trigonal platinum diantimonide (#164) | SevenNet-l3i5 (machine-learned potential) | formation energy: -0.40 eV per atom; vs experiment: PtSb2 (Pa-3): formation enthalpy -161 kJ/mol, or -0.556 eV per atom (at 298 K, by direct synthesis calorimetry)
CuAu-ordered Al0.5Ga0.5As | PET-OMAD-S (machine-learned potential) | formation energy: -0.37 eV per atom
trigonal CaCd2AsBi (#156) | PET-OMAD-S (machine-learned potential) | formation energy: -0.43 eV per atom
orthorhombic SbGa2PAs2 (#44) | PET-OMat-S (machine-learned potential) | formation energy: -0.03 eV per atom
trigonal Hf3Nb3C4 (#156) | GGA-PBEsol | formation energy: -0.61 eV per atom
Ge2BiSbTe5 (R3m) | rev-vdW-DF2 | formation energy: -0.12 eV per atom
trigonal ordered GaTe0.25Se0.75 (#156) | PET-OMat-S+D3(BJ) (machine-learned potential) | formation energy: -0.48 eV per atom
monoclinic ordered Ge1.5Si1.5N4 (#5) | PET-OMat-S+D3(BJ) (machine-learned potential) | formation energy: -0.68 eV per atom
orthorhombic Hf2ZrVN4 (#25) | GGA-PBE (remark: doubtful) | formation energy: -1.53 eV per atom
tetragonal CdTiO2S (#123) | RPBE | formation energy: -1.75 eV per atom
tetragonal HfTaC2 (#123) | SevenNet-l3i5 (machine-learned potential) | formation energy: -0.84 eV per atom
L21 ZnCo2Ge | GGA-PBE | formation energy: -0.12 eV per atom
WN (P63/mmc) | MACE-MPA-0 (machine-learned potential) | formation energy: -0.22 eV per atom; vs experiment: WN (phase not stated): formation enthalpy -24 kJ/mol
Ga8P3As5 (P2) | r²SCAN | formation energy: -0.48 eV per atom
rhombohedral Ga5AlP2As4 (#146) | GGA-PBEsol | formation energy: -0.35 eV per atom
hexagonal Y2MnCoO6 (#187) | GGA-PBEsol (remark: not the ground state) | formation energy: -2.45 eV per atom
monoclinic Mg2MnMoO6 (#14) | PBE+U | formation energy: -2.43 eV per atom
hexagonal gallium(III) arsenide (#194) | GGA-PBE | formation energy: -0.01 eV per atom; vs experiment: GaAs (F-43m): formation enthalpy -71 kJ/mol (298 K)
CoCuSi2 (Pmn21) | GGA-PBE (remark: doubtful: it includes the strain energy of another functional's geometry) | formation energy: -0.19 eV per atom
AlBNAs (Pmm2) | LAK (remark: doubtful: it includes the strain energy of another functional's geometry) | formation energy: -0.18 eV per atom
MgZn2O3 (P3m1), P3m1 order with 33% unlike pairs | GGA-PBE | formation energy: -1.85 eV per atom
Hf3TiSSe7, isolated sheet | BLYP (remark: doubtful: it includes the strain energy of another functional's geometry) | formation energy: -1.33 eV per atom
hexagonal Ag2In (#194) | GGA-PBE | formation energy: 0.00 eV per atom
elpasolite CLLC | r²SCAN (remark: doubtful: it includes the strain energy of another functional's geometry) | formation energy: -2.47 eV per atom
InScO3 (P63/mmc) | r²SCAN (remark: doubtful: it includes the strain energy of another functional's geometry) | formation energy: -2.79 eV per atom
Ba3SeTe2 (P-6m2), P-6m2 order with 19% unlike pairs | GGA-PBEsol | formation energy: -1.82 eV per atom
monoclinic Li2ZnO2 (#14) | GGA-PBE | formation energy: -1.60 eV per atom
hexagonal Na2LiBiO4 (#187) | GGA-PBE | formation energy: -1.11 eV per atom
orthorhombic Ag3Cu3Sb2 (#25) | DFT-LDA | formation energy: 0.12 eV per atom
tetragonal ZrSnS4 (#115) | AM05 (remark: doubtful: it includes the strain energy of another functional's geometry) | formation energy: -0.81 eV per atom
MgSiSb2 (Pna21) | GGA-PBEsol | formation energy: -0.01 eV per atom
TiTa3C4 (Pmmm) | GGA-PBE | formation energy: -0.76 eV per atom